crystal & symmetry & system & method & result & observed \\
\hline
tetragonal YSc$_{2}$InN$_{4}$ & I-4m2, no. 119 & +1.5% (001) biaxial strain & PBEsol & lattice constant a 4.698 Å; lattice constant c 9.153 Å; density 5.749 g/cm³; mean distance to the nearest neighbour 2.237 Å; shortest distance from N to its first shell of neighbours 2.190 Å; longest distance from N to its first shell of neighbours 2.387 Å & - \\
monoclinic ordered Cd$_{0.25}$Zn$_{0.75}$O & Pm, no. 6 & - & PBEsol & lattice constant a 5.370 Å; lattice constant b 3.300 Å; lattice constant c 5.803 Å; density 6.017 g/cm³; mean distance to the nearest neighbour 1.991 Å; β of the conventional cell 90.47 ° & - \\
GeBiSbTe4 & C2/m & +1% biaxial strain in the (001) plane & PBE & lattice constant a 27.17 Å; lattice constant b 4.388 Å; lattice constant c 7.480 Å; density 6.830 g/cm³; mean distance to the nearest neighbour 2.989 Å; shortest distance from Bi to its first shell of neighbours 3.099 Å & - \\
orthorhombic Fe$_{2}$Co$_{3}$Ni$_{3}$ & Pmmm, no. 47 & uniaxial [100] strain of +2.4% & PBE & lattice constant a 3.612 Å; lattice constant b 3.545 Å; lattice constant c 6.954 Å; density 8.664 g/cm³; mean distance to the nearest neighbour 2.478 Å; shortest distance from Fe to its first shell of neighbours 2.475 Å & - \\
TaNb3N4 & Fmm2 & - & r2SCAN & lattice constant a 5.760 Å; lattice constant b 5.900 Å; lattice constant c 10.22 Å; density 9.866 g/cm³; mean distance to the nearest neighbour 2.223 Å & - \\
cubic W$_{3}$Fe$_{2}$C & P4$_{1}$32, no. 213 & - & PBE & lattice constant a 6.749 Å & - \\
trigonal In$_{8}$N$_{5}$P$_{3}$ & P3m1, no. 156 & +1.5% (0001) biaxial strain & PBE & lattice constant a 3.853 Å; lattice constant c 24.65 Å; density 5.667 g/cm³; mean distance to the nearest neighbour 2.288 Å; shortest distance from In to its first shell of neighbours 2.181 Å; longest distance from In to its first shell of neighbours 2.550 Å & - \\
trigonal Mg$_{3}$H$_{4}$O$_{5}$ & P-3m1, no. 164 & uniaxial [1-100] strain of -2% & r2SCAN+D3(BJ) & lattice constant a 3.022 Å; lattice constant c 11.85 Å; density 2.745 g/cm³; mean distance to the nearest neighbour 1.326 Å; shortest distance from Mg to its first shell of neighbours 2.039 Å; longest distance from Mg to its first shell of neighbours 2.144 Å & - \\
orthorhombic TbCoGa & Pnma, no. 62 & - & PBE & lattice constant a 6.742 Å; lattice constant b 4.144 Å; lattice constant c 7.635 Å & - \\
monoclinic K$_{2}$La$_{2}$SiC$_{3}$O$_{12}$ & Pm, no. 6 & - & PBEsol & lattice constant a 6.334 Å; lattice constant b 5.291 Å; lattice constant c 8.294 Å; density 3.656 g/cm³; mean distance to the nearest neighbour 1.604 Å; β of the conventional cell 90.23 ° & - \\
rock-salt MgSe & Fm-3m & - & PBE & lattice constant a 5.508 Å; density 4.104 g/cm³; mean distance to the nearest neighbour 2.754 Å; shortest distance from Se to its first shell of neighbours 2.754 Å; longest distance from Se to its first shell of neighbours 2.754 Å & a = 5.45 Å (rock-salt, 298 K), density 4.2 g/cm³ (rock salt) \\
monoclinic HfTi$_{2}$NiSi$_{4}$ & Pm, no. 6 & uniaxial [001] strain of -0.5% & PBEsol & lattice constant a 4.963 Å; lattice constant b 3.828 Å; lattice constant c 6.187 Å; density 6.416 g/cm³; mean distance to the nearest neighbour 2.453 Å; shortest distance from Si to its first shell of neighbours 2.273 Å & - \\
rhombohedral ordered InP$_{0.125}$As$_{0.875}$ & R3, no. 146 & uniaxial [1-100] strain of -0.75% & PBE & lattice constant a 10.58 Å; lattice constant c 13.09 Å; density 5.758 g/cm³; mean distance to the nearest neighbour 2.635 Å; shortest distance from As to its first shell of neighbours 2.646 Å; longest distance from As to its first shell of neighbours 2.741 Å & - \\
ZrSn$_{3}$S$_{8}$ & - & sheet, uniaxial ΔL/L$_{0}$ = -1.5% along the in-plane direction orthogonal to a shortest lattice vector & PBE & lattice constant a 3.698 Å; lattice constant b 12.66 Å; mean distance to the nearest neighbour 2.581 Å; height between the outermost atoms 3.035 Å; shortest distance from Zr to its first shell of neighbours 2.574 Å; longest distance from Zr to its first shell of neighbours 2.605 Å & - \\
trigonal Ge$_{2}$SbAuTe$_{5}$ & P3m1, no. 156 & - & PBEsol & lattice constant a 4.172 Å; lattice constant c 15.78 Å; density 7.695 g/cm³; mean distance to the nearest neighbour 2.900 Å & - \\
rhombohedral Mo$_{4}$Te$_{3}$ & R-3m, no. 166 & +0.8% (0001) biaxial strain & PBE & lattice constant a 3.334 Å; lattice constant c 44.35 Å; density 8.946 g/cm³; mean distance to the nearest neighbour 2.671 Å; shortest distance from Te to its first shell of neighbours 2.717 Å; longest distance from Te to its first shell of neighbours 3.334 Å & - \\
VWS2Se2 & - & 2D sheet, in-plane uniaxial ε = +4%, ⊥ shortest lattice translation & PBEsol & lattice constant a 3.187 Å; lattice constant b 5.806 Å; mean distance to the nearest neighbour 2.403 Å; height between the outermost atoms 3.103 Å; shortest distance from W to its first shell of neighbours 2.389 Å; longest distance from W to its first shell of neighbours 2.544 Å & - \\
sigma-Ta$_{2}$Al & - & uniaxial [110] strain of +0.5% & PBEsol & lattice constant a 9.869 Å; lattice constant c 5.161 Å; density 12.85 g/cm³; mean distance to the nearest neighbour 2.643 Å; shortest distance from Ta to its first shell of neighbours 2.561 Å; longest distance from Ta to its first shell of neighbours 3.294 Å & unstrained Ta2Al (Nb2Al type, P42/mnm): a = 9.828, c = 5.232 Å; unstrained Ta2Al (P42/mnm): density 12.774 g/cm³ (X-ray) \\
monoclinic Au$_{2}$Ni$_{3}$Sn$_{2}$ & C2/m, no. 12 & uniaxial [001] strain of +1.5% & PBE & lattice constant a 11.91 Å; lattice constant b 4.048 Å; lattice constant c 5.361 Å; density 10.95 g/cm³; mean distance to the nearest neighbour 2.594 Å; shortest distance from Ni to its first shell of neighbours 2.583 Å & - \\
V4AgAl11 & P4mm & - & PBE & lattice constant a 3.870 Å; lattice constant c 16.04 Å & - \\
orthorhombic ZrTi$_{2}$VSi$_{4}$ & Pmm2, no. 25 & - & PBEsol & lattice constant a 3.582 Å; lattice constant b 7.341 Å; lattice constant c 4.560 Å; density 4.850 g/cm³; mean distance to the nearest neighbour 2.555 Å; shortest distance from Zr to its first shell of neighbours 2.707 Å & - \\
Ti$_{3}$AlC$_{2}$ MAX phase & - & +0.5% (0001) biaxial strain & PBEsol & lattice constant a 3.067 Å; lattice constant c 18.46 Å; density 4.298 g/cm³; mean distance to the nearest neighbour 2.221 Å; shortest distance from C to its first shell of neighbours 2.065 Å; longest distance from C to its first shell of neighbours 2.184 Å & unstrained Ti3AlC2 (312 MAX phase, P63/mmc): density 4.2 g/cm³; unstrained Ti3AlC2 (P63/mmc): a = 3.06, c = 18.66 Å (powder, X-ray diffraction) \\
tetragonal TiMoN$_{2}$ & P4/mmm, no. 123 & - & r2SCAN & lattice constant a 3.026 Å; lattice constant c 4.297 Å; density 7.255 g/cm³; mean distance to the nearest neighbour 2.139 Å & - \\
tetragonal ordered Hf$_{0.5}$Zr$_{0.5}$O$_{2}$ & P-4m2, no. 115 & under 4 GPa pressure & PBEsol & lattice constant a 3.551 Å; lattice constant c 5.107 Å; density 8.606 g/cm³; mean distance to the nearest neighbour 2.066 Å & - \\
Mn6O & P-31m & +0.5% uniaxial strain along [0001] & PBEsol & lattice constant a 4.489 Å; lattice constant c 3.943 Å; density 8.342 g/cm³; mean distance to the nearest neighbour 1.922 Å; shortest distance from O to its first shell of neighbours 1.922 Å; longest distance from O to its first shell of neighbours 1.922 Å & - \\
tetragonal LaAgTa$_{2}$O$_{7}$ & I-4m2, no. 119 & uniaxial [110] strain of -1% & PBE & lattice constant a 3.905 Å; lattice constant c 21.81 Å; density 7.196 g/cm³; mean distance to the nearest neighbour 2.053 Å; shortest distance from O to its first shell of neighbours 1.811 Å; longest distance from O to its first shell of neighbours 2.281 Å & - \\
hexagonal Zr$_{2}$Fe$_{12}$P$_{7}$ & P-6, no. 174 & - & PBE & lattice constant a 8.850 Å; lattice constant c 3.589 Å & a = 9, c = 3.592 Å (diffraction) \\
rhombohedral ordered LiTa$_{0.5}$Nb$_{0.5}$O$_{3}$ & R-3, no. 148 & uniaxial [0001] strain of -1.2% & PBEsol & lattice constant a 5.186 Å; lattice constant c 13.56 Å; density 6.051 g/cm³; mean distance to the nearest neighbour 1.980 Å; shortest distance from Ta to its first shell of neighbours 1.981 Å; longest distance from Ta to its first shell of neighbours 1.981 Å & - \\
rhombohedral RbBe$_{2}$BO$_{3}$F$_{2}$ & R32, no. 155 & uniaxial [0001] strain of -3% & PBEsol & lattice constant a 4.458 Å; lattice constant c 19.27 Å; density 3.008 g/cm³; mean distance to the nearest neighbour 1.603 Å; shortest distance from Rb to its first shell of neighbours 2.808 Å; longest distance from Rb to its first shell of neighbours 2.808 Å & unstrained RbBe2BO3F2 (R32): a = 4.434, c = 19.758 Å (single crystal, X-ray diffraction) \\
2H delafossite AgInO$_{2}$ & - & - & PBE & lattice constant a 3.340 Å; lattice constant c 12.72 Å; density 6.882 g/cm³; mean distance to the nearest neighbour 2.127 Å; shortest distance from O to its first shell of neighbours 2.098 Å; longest distance from O to its first shell of neighbours 2.211 Å & - \\
hexagonal WN & P6$_{3}$mc, no. 186 & initial space group P63mc & PBEsol & lattice constant a 5.667 Å; lattice constant c 5.729 Å; density 16.50 g/cm³; mean distance to the nearest neighbour 2.152 Å; shortest distance from W to another atom 2.145 Å & WN (phase not stated): density 15940 kg/m³ \\
monoclinic ordered Si$_{0.5}$Ge$_{0.5}$ & P2$_{1}$/m, no. 11 & -1.2% (001) biaxial strain & PBE & lattice constant a 5.532 Å; lattice constant b 3.925 Å; lattice constant c 7.990 Å; density 3.856 g/cm³; mean distance to the nearest neighbour 2.388 Å; shortest distance from Si to its first shell of neighbours 2.362 Å & - \\